CrRuFe2 (P4/mmm), +1.6% uniaxial strain along [110] by PBEsol (remark: doubtful) -> volume 11.5 Å³ per atom
rhombohedral BiCsS2 (#160) by PBEsol -> density 5.676 g/cm³, mean distance to the nearest neighbour 2.984 Å, lattice constant a 4.133 Å, lattice constant c 24.08 Å, mean distance from the Cs site to its 6 nearest neighbours 3.431 Å
C3H3ClN2O3 (P21/m) by HSE06+D3 -> theoretical band gap 4.43 eV
monoclinic Bi6In3SbAs2 (#12) by WC (remark: doubtful: it includes the strain energy of another functional's geometry) -> energy of formation 0.06 eV per atom
trigonal GaIn2Se2S (#156), +1.2% [1-100]/[0001] shear strain by HSE06+D3(BJ) -> theoretical smallest direct gap 1.370 eV
monoclinic Sc2Ge2O7 (#15) by MACE-MPA-0 (machine-learned potential) -> energy of formation -2.71 eV per atom
hafnon (HfSiO4), (001) in-plane biaxial strain of +1%, no out-of-plane cell relaxation by HSE06+BSE (remark: doubtful: the k-points may have missed a band edge, or a crossing of bands) -> binding energy of the lowest direct exciton 1.071 eV
tetragonal PbGe3 (#115), biaxial ε_∥ = +0.5%, (110) plane by r²SCAN -> lattice constant a 4.225 Å, lattice constant c 6.105 Å, density 6.476 g/cm³, mean distance to the nearest neighbour 2.565 Å, shortest distance from Ge to its first shell of neighbours 2.520 Å, longest distance from Ge to its first shell of neighbours 2.699 Å
Al3GaSe6 (Cm), +3% biaxial strain in the (001) plane, other dimensions held by MGGAC -> mean electron mass 0.50 electron masses
hexagonal GaZnTa4C2 (#187) by RPA@r2SCAN -> energy of formation -0.53 eV per atom
cubic AuHf3N (#221), biaxial ε_∥ = -1%, (110) plane by r²SCAN -> density 14.86 g/cm³, mean distance to the nearest neighbour 2.359 Å, shortest distance from N to its first shell of neighbours 2.171 Å, longest distance from N to its first shell of neighbours 2.192 Å, strain normal to the (110) plane 0.898 %
cubic BaGeBr6 (#225) by evGW0@r2SCAN -> theoretical band gap 3.60 eV
cubic CoV (#221), uniaxial [111] strain of +3% by WC -> net moment 0.91 μB per atom
tetragonal ZnHg2Se2Te (#119) by PBEsol -> lowest optical phonon at the zone centre (negative if imaginary) 18.96 cm⁻¹
tetragonal NbLaO4 (#141) by SevenNet-l3i5+D3(BJ) (machine-learned potential) -> volume 16.6 Å³ per atom [experiment: NbLaO4 (C2/c): volume = 13.85 Å³/atom (diffraction)]
CoSe2 (C2/m), at 9 GPa by PBEsol -> density of states within about 0.2 eV of the Fermi level 0.291 states/eV per atom
trigonal MoW2S4Te2 (#156) by HSE06+D3(BJ) (remark: doubtful: it includes the strain energy of another functional's geometry) -> energy of formation -0.67 eV per atom
trigonal Sn2Co4Fe3 (#164), using the Fe3Co4Ge2 cell parameters by HSE06 -> density of states within about 0.2 eV of the Fermi level 0.189 states/eV per atom, spin polarisation near the Fermi level -2.34 %, largest spin moment on one atom 3.344 μB
tetragonal Zn3Li4 (#139) by PET-OMAD-S (machine-learned potential) -> energy of formation -0.11 eV per atom
tetragonal AgCo2Zr2 (#127) by LDA -> volume 15.3 Å³ per atom
trigonal Sb2Ga2SSe5 (#164) by LDA -> density of states within about 0.2 eV of the Fermi level 0.181 states/eV per atom
trigonal GaIn7Se4S4 (#156) by LDA -> mean electron mass 0.11 electron masses
orthorhombic Pb4SSe2Te (#22), (110) in-plane biaxial strain of +3%, no out-of-plane cell relaxation by GFN1-xTB (tight binding) -> energy relative to the unstrained cell 32.30 meV/atom, mean in-plane stress, positive in tension 6.061 GPa
orthorhombic CrTiHf4 (#38) by PBEsol -> energy of formation 0.12 eV per atom